matlockite (PbFCl) in P4/nmm (pressurized to 6 GPa) was studied in GGA-PBEsol (remark: without LO-TO splitting), where its highest zone-center phonon equals 316 cm-1.
Within MACE-MPA-0 (machine-learned potential), β-LiAl in Fd-3m (-1% biaxial strain in the (111) plane) (remark: without LO-TO splitting) is found to have a highest zone-center phonon of 366 cm-1.
PZT 50/50 (Pb2ZrTiO6) in P4/mmm was studied in MACE-MPA-0 (machine-learned potential) (remark: without LO-TO splitting), where its highest zone-center phonon equals 716 cm-1.
Within DFT-LDA, O1-NiO2 in P-3m1 (-0.75% biaxial strain in the (0001) plane) (remark: without LO-TO splitting) is found to have a highest zone-center phonon of 670 cm-1.
A two-dimensional crystal of niobium diselenide (NbSe2) (uniaxial strain εyy = +0.5%, y in-plane and ⊥ shortest lattice vector) was studied in optB88-vdW (remark: without LO-TO splitting), where its highest zone-center phonon equals 282 cm-1.
rock-salt hafnium carbide in Fm-3m was studied in SevenNet-0 (machine-learned potential) (remark: without LO-TO splitting), where its highest zone-center phonon equals 358 cm-1.
Within GGA-PBEsol, GaAlN2 in C2/m (at the lattice parameters of ScAlN2) (remark: without LO-TO splitting) is found to have a highest zone-center phonon of 626 cm-1.
Within bond-order (force field), wurtzite cadmium selenide (under +0.75% shear between [11-20] and [1-100]) (remark: without LO-TO splitting) is found to have a highest zone-center phonon of 228 cm-1.
TiNbGa2 in Pmmm (-0.75% biaxial strain in the (001) plane) was studied in DFT-LDA (remark: without LO-TO splitting), where its highest zone-center phonon equals 278 cm-1.
silicon carbide (SiC) in P6_3/mmc (ε_[11-20] = +2%, uniaxial) was studied in DFT-LDA (remark: without LO-TO splitting), where its highest zone-center phonon equals 770 cm-1. When unstrained SiC (3-layer polytype, F-43m) is measured, the highest zone-centre phonon is 795 cm⁻¹ (Raman).
hcp Pd in P63/mmc was studied in GGA-PBE (remark: without LO-TO splitting), where its highest zone-center phonon equals 212 cm-1.
Within PET-OMat-S (machine-learned potential), W2Ti2Si3Ge in Pm (remark: without LO-TO splitting) is found to have a highest zone-center phonon of 408 cm-1.
Within Stillinger-Weber (force field), Hg6S3Te2Se in P31m (remark: without LO-TO splitting) is found to have a highest zone-center phonon of 332 cm-1.
HgCdSTe in P3m1 (+1.5% axial strain along [11-20] at fixed cross-section) was studied in GGA-PBEsol (remark: without LO-TO splitting), where its highest zone-center phonon equals 235 cm-1.
Within SevenNet-l3i5 (machine-learned potential), B2 TiRu in Pm-3m (under biaxial strain of +1.6% in the (110) plane) (remark: without LO-TO splitting) is found to have a highest zone-center phonon of 163 cm-1.
Within MACE-MPA-0 (machine-learned potential), MoOs2Al in Fm-3m (at the lattice parameters of MoFe2Al) (remark: without LO-TO splitting) is found to have a highest zone-center phonon of 388 cm-1.
Within PET-OMat-S (machine-learned potential), TiMoCoAl in Pmmm (-3% biaxial strain in the (010) plane) (remark: without LO-TO splitting) is found to have a highest zone-center phonon of 434 cm-1.
InAlSb2 in P3m1 (ε_[11-20] = +0.75%, uniaxial) was studied in PET-MAD-S 1.6 (machine-learned potential) (remark: without LO-TO splitting), where its highest zone-center phonon equals 310 cm-1.
Sr3Mg3N4 in P2/m was studied in GGA-PBE (remark: without LO-TO splitting), where its highest zone-center phonon equals 690 cm-1.
chalcopyrite zinc tin arsenide was studied in revPBE (remark: without LO-TO splitting), where its highest zone-center phonon equals 216 cm-1.
Within GGA-PBE, InAlN2 in P3m1 (remark: without LO-TO splitting) is found to have a highest zone-center phonon of 693 cm-1.
Within MACE-MPA-0 (machine-learned potential), YInAlN3 in P21 (remark: without LO-TO splitting) is found to have a highest zone-center phonon of 640 cm-1.
Within GGA-PBE, anti-Ruddlesden–Popper Ca4As2O in I4/mmm (remark: without LO-TO splitting) is found to have a highest zone-center phonon of 408 cm-1.
A sheet of WTe2 (+1.6% uniaxial strain in its plane, at right angles to a shortest lattice vector, other dimensions held) was studied in Stillinger-Weber (force field) (remark: without LO-TO splitting), where its highest zone-center phonon equals 264 cm-1.